Calculated properties

triclinic InFeF₆ (space group #2), -1.5% axial strain in the [112̄0] direction by DFT (PBEsol) => net magnetization 0.0 μ_B/atom
RaSrPd2O6 (space group P3m1) by hybrid DFT (HSE06) => theoretical bandgap 3.3 eV
AlB2N3 (space group Imm2), -1% biaxial strain in the (010) plane by PET-MAD-S 1.6+D3(BJ) (machine-learned potential) => atomic volume 7 Å^3/atom
tetragonal Co₈Al₃C (space group #89) by DFT-LDA (remark: doubtful: it includes the strain energy of another functional's geometry) => formation enthalpy 0.1 eV atom⁻¹
orthorhombic Al₂Ga₃N₃O₃ (space group #25) by DFT (PBEsol) (remark: doubtful) => hole conductivity effective mass (directional harmonic mean) 2.198 m_0
Ni3AgN (space group Pm-3m), -3% biaxial strain in the (001) plane by PBEsol+DMFT => theoretical bandgap 0.0 eV
MoAlC (space group P4/nmm) by PET-MAD-S 1.6 (machine-learned potential) => incompressibility 188 GPa
rhombohedral Se (space group #148), pressure: 2 GPa by rVV10 (remark: without LO-TO splitting) => highest-frequency Γ mode without LO–TO splitting 199 cm⁻¹; vs observed: Se (P3221) at ambient pressure: highest zone-centre phonon = 237 cm⁻¹ (Raman-active A1 mode)